Computed values

We ran HSE on lanthanum copper rhodium oxide (La7Cu6RhO21) (R-3, No. 148) and found that its computed energy band gap is 1.2 eV.
When In4B9N13 (P-6m2) is calculated with HSE, the computed minimum direct band gap is 1.08 eV and the computed band gap with SOC is 0.90 eV.
We ran r2SCAN+rVV10 on Gd2YO3BrF2 (P-3m1, No. 164) and found that its formation enthalpy is -3.8 eV/atom.
When rock-salt chromium(III) nitride (Fm-3m, No. 225) is calculated with r²SCAN, the K_0 is 267 GPa. Experiment gives it a bulk modulus of 257 GPa (powder, 300 K, synchrotron X-ray diffraction in a large-volume press).
We ran r²SCAN on HfZrFe2Ru2Si2 (P-4m2, No. 115) and found that its shear modulus of elasticity is 116 GPa and its Young modulus is 299 GPa.
We ran r²SCAN on titanium niobium nitride (Ti7Nb2N9) (R-3m, No. 166) and found that its crystallographic density D_x is 6.12 g cm⁻³, its formation energy ΔE_cp relative to the most competing phases is 6 meV atom⁻¹, its cohesive energy is 6.73 eV/atom and its total DOS at the Fermi energy is 0.46 per eV per atom.
When tantalum niobium silicide (TaNbSi) (Pnma, No. 62) is calculated with r²SCAN, the crystallographic density D_x is 10.19 g cm⁻³, the formation energy ΔE_cp relative to the most competing phases is 16 meV atom⁻¹, the cohesive energy is 6.99 eV/atom and the total DOS at the Fermi energy is 0.32 per eV per atom.
We ran r²SCAN on UHf3C4 (I-43m) and found that its formation enthalpy is -0.9 eV/atom.
When the (130) surface plane of scandium nickel germanide (Sc2NiGe6) (Cmmm, No. 65) (nonmagnetic calculation) is calculated with r²SCAN, the work function Φ is 4.7 eV.
We ran r²SCAN on HfNb2C2 (P-3m1) and found that its net spin moment is 0.0 Bohr magnetons per atom.
We ran r²SCAN on gadolinium lutetium protactinium oxide (Gd3LuPa4O16) (P-4m2, No. 115) and found that its shear modulus of elasticity is 85 GPa and its Young modulus is 225 GPa.
When dysprosium orthoaluminate (DyAlO3) (Pnma, No. 62) is calculated with GW (G₀W₀@r2SCAN) (remark: 4f levels left out), the computed energy band gap is 8.6 eV.